{"compound": "1T-PtSe2", "space_group": "P-3m1", "system": "+1% uniaxial strain along [11-20]", "method": "LAK", "density of states within about 0.2 eV of the Fermi energy [states/eV per atom]": 0.102}
{"compound": "lanthanum palladium gallium silicide (LaPdGa2Si)", "space_group": "Imm2", "method": "r²SCAN", "crystal density [g/cm^3]": 7.223, "mean distance to the closest neighbouring atom [Å]": 2.646, "length of lattice vector a [Å]": 4.225, "b-axis length [Å]": 4.240, "lattice parameter c [Å]": 10.60, "average first-shell bond length around the Ga site [Å]": 2.548}
{"compound": "scandium germanide (ScGe2)", "space_group": "Cmcm", "system": "+3.6% uniaxial strain along [001]", "method": "LDA (VWN)", "density of states within about 0.2 eV of the Fermi energy [states/eV per atom]": 0.403}
{"compound": "zirconium sulfide (Zr2S)", "space_group": "Cmcm", "method": "HSE06", "calculated VBM–CBM gap [eV]": 0.00}
{"compound": "Sc2CuAsS2", "space_group": "I-4m2", "method": "PBEsol", "direction-averaged hole mass m_h (harmonic mean) [m_e]": 1.088, "single-crystal elastic constant C11 [GPa]": 99.13, "single-crystal elastic constant C12 [GPa]": 53.41, "single-crystal elastic constant C13 [GPa]": 64.26, "single-crystal elastic constant C33 [GPa]": 80.65}
{"compound": "TaCeSbO", "space_group": "P4/nmm", "method": "PBEsol+SOC", "density of states within about 0.2 eV of the Fermi energy [states/eV per atom]": 1.582, "maximum local spin moment [μB]": 0.539, "largest magnitude of the atomic orbital moment μ_L [μB]": 0.700}
{"compound": "Cd2Si2P3Sb", "space_group": "C2", "method": "PBEsol", "E_form [eV atom⁻¹]": -0.10}
{"compound": "Au-Zn-Al compound Au5ZnAl2", "space_group": "Cmmm", "method": "r²SCAN", "density of states within about 0.2 eV of the Fermi energy [states/eV per atom]": 0.190}
{"compound": "HgCdSr4P2As2", "space_group": "Pm", "method": "HSE06", "E_form [eV atom⁻¹]": -0.94}
{"compound": "AuLuSTe", "space_group": "R-3m", "method": "HSE06+D3(BJ)", "calculated minimum vertical band gap [eV]": 0.640}
{"compound": "Sc2C", "space_group": "P-3m1", "method": "r2SCAN+D3(BJ)", "length of lattice vector a [Å]": 3.306, "lattice parameter c [Å]": 5.615, "crystal density [g/cm^3]": 3.184, "mean distance to the closest neighbouring atom [Å]": 2.271}
{"compound": "PbSn2HgTe4", "space_group": "P2/m", "method": "vdW-DF3-opt1", "calculated VBM–CBM gap [eV]": 0.00}
{"compound": "Sn2BeMgP2As2", "space_group": "P1", "system": "+3% biaxial strain in the (001) plane, other dimensions held", "method": "HSE06", "mean distance to the closest neighbouring atom [Å]": 2.402, "distance from beryllium to the closest atom in its first coordination shell [Å]": 2.252, "distance from Be to its farthest first-shell neighbor [Å]": 2.378}
{"compound": "beryllium zinc telluride (BeZnTe2)", "space_group": "P3m1", "system": "-1.5% biaxial strain in the (0001) plane", "method": "PET-OMat-S (machine-learned potential)", "elastic strain energy [meV/atom]": 4.114, "average in-plane normal stress (+ tensile, − compressive) [GPa]": -1.710}
{"compound": "PtTiCaSrO6", "space_group": "I-4", "method": "r²SCAN", "volume [Å^3/atom]": 11.8}
{"compound": "atokite (SnPd3)", "system": "+3.6% biaxial strain in the (001) plane", "method": "PET-OMat-S (machine-learned potential)", "elastic strain energy [meV/atom]": 19.34, "average in-plane normal stress (+ tensile, − compressive) [GPa]": 4.827}
{"compound": "TlIrTe2", "space_group": "P-3m1", "method": "PBEsol", "remark": "without LO-TO splitting", "highest Γ-point phonon frequency [1/cm]": 182}
{"compound": "magnesium silicide (Mg2Si)", "space_group": "Fm-3m", "system": "at 6 GPa", "method": "LDA", "volume [Å^3/atom]": 18.7, "experimental value": "Mg2Si (Fm-3m) at ambient pressure: volume 21.34 Å³/atom (diffraction)"}
{"compound": "Pd-Au-Zn compound PdAu2Zn2", "space_group": "R-3m", "method": "HSE06", "density of states within about 0.2 eV of the Fermi energy [states/eV per atom]": 0.186}
{"compound": "Ge2Si5C", "space_group": "Pmm2", "method": "HSE06", "remark": "without LO-TO splitting", "highest Γ-point phonon frequency [1/cm]": 732}
{"compound": "Ta-Nb-Ru compound Ta2NbRu", "space_group": "Fm-3m", "method": "TPSS", "E_form [eV atom⁻¹]": -0.26}
{"compound": "potassium lead hafnium telluride (K2PbHfTe4)", "space_group": "P2/m", "method": "BLYP", "volume [Å^3/atom]": 38.4}
{"compound": "zirconium lead oxide (ZrPbO4)", "space_group": "Cmmm", "method": "LDA", "direction-averaged hole mass m_h (harmonic mean) [m_e]": 1.780}
{"compound": "TlAsF6", "space_group": "R-3", "method": "r²SCAN", "remark": "doubtful: two programs disagree under PBEsol", "volume [Å^3/atom]": 15.2}